HSEsol predicts that MgPo in P42/mnm has an E_form of -0.72 eV/atom.
r2SCAN meta-GGA predicts that Ba4Fe3HfO12 in R3m (remark: the magnetic order is undecided) has a total magnetic moment per atom of 0.05 μB/atom.
DFT (PBE) gives KBr in P63/mmc an E_form of -1.73 eV/atom. As measured, KBr (Fm-3m) has a formation enthalpy of -393.9 kJ/mol, or -2.041 eV/atom (compiled standard enthalpy).
r2SCAN meta-GGA gives MnCuZn2 in Fm-3m an incompressibility of 114 GPa.
DFT (PBE) gives intermetallic HfCu in Pm-3m a total magnetic moment per atom of 0.28 μB/atom.
HSE06 hybrid DFT predicts that PbLu2F8 in P21/m has an E_form of -3.73 eV/atom.
r2SCAN meta-GGA predicts that TiCuSiH in P4/nmm has an E_form of -0.42 eV/atom.
r2SCAN meta-GGA gives Mg2MnN3 (magnesium manganese nitride) in Cmc21 a calculated Eg (direct) of 0.72 eV.
DFT (PBE) predicts that HfNiGa in P-6m2 has a density of 10.69 g/cm³, an E_coh of 5.13 eV/atom and a DOS at EF of 0.64 per eV per atom.
evGW0 predicts that elpasolite Cs2KScCl6 has a calculated bandgap of 8.35 eV.
r²SCAN+rVV10 gives ordered PdSe1.5S0.5 in P-1 a density of 6.29 g/cm³, a formation energy with respect to competing phases of 20 meV atom⁻¹ and an E_coh of 3.65 eV/atom.
r²SCAN+rVV10 gives LaFeSi (lanthanum iron silicide) in P4/nmm (nonmagnetic calculation) an E_form of -0.43 eV/atom.
r2SCAN meta-GGA predicts that GdW2N4 in Pmm2 has a largest site-resolved magnetic moment of 6.86 μ_B, a magnetisation μ0M of 0.93 T, an absolute DOS spin polarization at EF of 14 % and an E(lowest non-FM order) − E(FM) of 1 meV per magnetic atom.
G0W0 from r²SCAN, before the exciton gives K2BeICl3 in P21 a calculated G₀W₀ quasiparticle gap (excitonic effects neglected) of 7.32 eV.
r2SCAN meta-GGA gives Cu2NiFeO4 (copper nickel iron oxide) in P2/m a density of 5.85 g/cm³, a formation energy with respect to competing phases of 53 meV atom⁻¹, an E_coh of 4.63 eV/atom and a DOS at EF of 0.52 per eV per atom.
HSE06 hybrid DFT gives CsAuCl6 in R-3m a calculated Eg (direct) of 1.75 eV.
r²SCAN+U gives Ba2CoNbO6 (barium cobalt niobium oxide) in I4/mmm a largest site-resolved magnetic moment of 2.97 μ_B, a magnetisation μ0M of 0.00 T and an E(lowest non-FM order) − E(FM) of -29 meV per magnetic atom.
r²SCAN+rVV10 predicts that EuCu2F8 in I422 has an average volume per atom of 13.2 Å3/atom.
r2SCAN meta-GGA predicts that Na4CoS4 (sodium cobalt sulfide) in P-421c has an average volume per atom of 22.1 Å3/atom.
DFT (PBE) gives K2CoCl6 (potassium cobalt chloride) in Fm-3m a density of 2.48 g/cm³, a formation energy with respect to competing phases of -11 meV atom⁻¹, an E_coh of 2.90 eV/atom and a DOS at EF of 1.18 per eV per atom.
r2SCAN meta-GGA predicts that LiAgO2 in Imm2 has a calculated bandgap of 0.72 eV.
DFT (PBEsol) gives CrFe2AlB4 in Pmmm an average volume per atom of 8.3 Å3/atom.
r2SCAN meta-GGA gives ordered GeAs0.5P1.5 in Pnma an E_form of -0.03 eV/atom.
r2SCAN meta-GGA gives KMnFeTe3 (potassium manganese iron telluride) in Cmcm a density of 4.88 g/cm³, a formation energy with respect to competing phases of 51 meV atom⁻¹, an E_coh of 3.17 eV/atom and a DOS at EF of 0.30 per eV per atom.
r2SCAN meta-GGA predicts that Pb2CdWO6 (lead cadmium tungsten oxide) in C2 has an average volume per atom of 14.1 Å3/atom.
DFT (PBE) predicts that intermetallic Pd2Ga in Pnma has a calculated bandgap of 0.00 eV.
the RPA on formation and cohesion (on PBEsol's orbitals) gives C15 CaAl2 in Fd-3m a RPA formation energy of -0.33 eV/atom and a cohesive energy in the random-phase approximation of 2.97 eV/atom. In experiments on it, the formation enthalpy is -100 kJ/mol.
HSE06 hybrid DFT predicts that normal spinel MgIn2O4 has a calculated bandgap of 3.54 eV.
r²SCAN+rVV10 gives SiC2F5 in P1 an E_form of -2.39 eV/atom.
HSE06 hybrid DFT gives MnO (manganese oxide) in P1 a HSE06 band gap of 1.02 eV. When MnO (Fm-3m) is measured, the band gap is 4.13 eV (powder, UV-vis spectroscopy).
r²SCAN+U gives Cs5K2Fe2F11 (cesium potassium iron fluoride) in Cm a largest site-resolved magnetic moment of 3.48 μ_B, a magnetisation μ0M of 0.00 T and an E(lowest non-FM order) − E(FM) of -30 meV per magnetic atom.
r²SCAN+rVV10 predicts that Ni3Sb2S2 in R-3m has an E_form of -0.29 eV/atom.